First-principles data

Task: estimate the HSE06 result for CuGa2AsS2 (I-4m2).
Answer: calculated least direct gap 1.14 eV, calculated band gap with spin-orbit coupling 1.12 eV, density 4.67 g/cm³ and energy above competing phases 40 meV/atom

Q: What does HSEsol give for CuIn₃Sb₂Te₂ (P4̄m2)?
A: The calculated least direct gap is 0.56 eV, the calculated band gap with spin-orbit coupling is 0.32 eV, the density is 5.94 g/cm³ and the energy above competing phases is 10 meV/atom.

Q: What does HSE06 give for Ba2Sc2O5 (Pbam)?
A: The calculated least direct gap is 4.34 eV, the calculated band gap with spin-orbit coupling is 4.17 eV, the density is 5.26 g/cm³ and the energy above competing phases is 17 meV/atom.

Task: estimate the r2SCAN+U result for AlCrO₃ (R3̄).
Answer: calculated least direct gap 3.84 eV

Task: estimate the HSE06 result for Sc₂SeS₂ (Immm).
Answer: calculated least direct gap 2.57 eV

Q: What does r2SCAN give for orthorhombic perovskite CdHfO₃?
A: The calculated least direct gap is 3.10 eV.

As measured, AgGaGeS4 (orthorhombic Fdd2) has a band gap of 2.84 eV (300 K).
Q: What does HSE06 give for AgGaGeS₄ (P1)?
A: The calculated least direct gap is 2.65 eV.

Q: What does HSE06 give for ordered Mg₀.₂₅Cd₀.₇₅Se (I4̄2m)?
A: The calculated least direct gap is 1.99 eV, the calculated band gap with spin-orbit coupling is 1.86 eV, the density is 4.98 g/cm³ and the energy above competing phases is 3 meV/atom.

Task: estimate the r2SCAN+U result for In₃MoO₇ (P2₁).
Answer: calculated least direct gap 1.58 eV

Q: What does HSE06 give for Mg3ZnSe4 (P-43m)?
A: The calculated least direct gap is 3.25 eV and the calculated band gap with spin-orbit coupling is 3.11 eV.

Q: What does r2SCAN give for SnNb2O6 (C2/c)?
A: The calculated least direct gap is 2.04 eV.

Q: What does HSE06 give for Li8TaO6 (P-1)?
A: The calculated least direct gap is 1.81 eV and the calculated band gap with spin-orbit coupling is 1.70 eV.

Q: What does HSE06 give for CuAlGeTe₄ (I4̄)?
A: The calculated least direct gap is 1.32 eV.

Q: What does HSEsol give for AsClF₂ (Ama2)?
A: The calculated least direct gap is 6.03 eV, the calculated band gap with spin-orbit coupling is 6.03 eV, the density is 2.42 g/cm³ and the energy above competing phases is 26 meV/atom.

Q: What does r2SCANh give for majindeite (Mg₂Mo₃O₈)?
A: The calculated least direct gap is 2.78 eV, the density is 5.47 g/cm³ and the energy above competing phases is -70 meV/atom.

Q: What does HSE06 give for MgHg4Se5 (I-4)?
A: The calculated least direct gap is 0.59 eV.

In experiments on LiNbO3 (R3c), the smallest direct gap is 4.12 eV (optical absorption). In experiments on LiNbO3 (trigonal 3m, R3c), the density is 4.64 g/cm³ (single crystal). In experiments on LiNbO3 (trigonal, R3c), the band gap is 4.0 eV.
Task: estimate the r2SCANh result for ilmenite-type LiNbO3 (R-3).
Answer: calculated least direct gap 5.33 eV, calculated band gap with spin-orbit coupling 5.33 eV, density 4.44 g/cm³ and energy above competing phases 33 meV/atom

Task: estimate the HSE06 result for GeCl (R3̄m).
Answer: calculated least direct gap 1.09 eV

Q: What does HSE06 give for Cu₂MgSiSe₄ (Pmn2₁)?
A: The calculated least direct gap is 2.11 eV.

When Tl2Te3 (C2/c) is measured, the band gap is 0.7 eV and the band gap is 0.68 eV. When Tl2Te3 (monoclinic, Cc) is measured, the density is 7.988 g/cm³ (X-ray density, X-ray diffraction).
Task: estimate the HSE06 result for Tl₂Te₃ (C2/c).
Answer: calculated least direct gap 1.20 eV, calculated band gap with spin-orbit coupling 0.86 eV, density 7.59 g/cm³ and energy above competing phases -16 meV/atom

Task: estimate the HSE06 result for Ba₃Ga₃N₅ (C2/c).
Answer: calculated least direct gap 2.65 eV and calculated band gap with spin-orbit coupling 2.60 eV

Q: What does HSE06 give for K₂Ca₂Si₂O₇ (P6₃/mmc)?
A: The calculated least direct gap is 4.40 eV.

Q: What does r2SCANh give for Al6Ge5 (R-3c)?
A: The calculated least direct gap is 1.31 eV, the density is 3.96 g/cm³ and the energy above competing phases is 41 meV/atom.

In experiments on SrBi2Ta2O9 (Cmc21), the band gap is 3.94 eV (photoconductivity).
Q: What does HSE06 give for Aurivillius-phase SrBi₂Ta₂O₉ (Cmc2₁)?
A: The calculated least direct gap is 3.78 eV and the calculated band gap with spin-orbit coupling is 3.77 eV.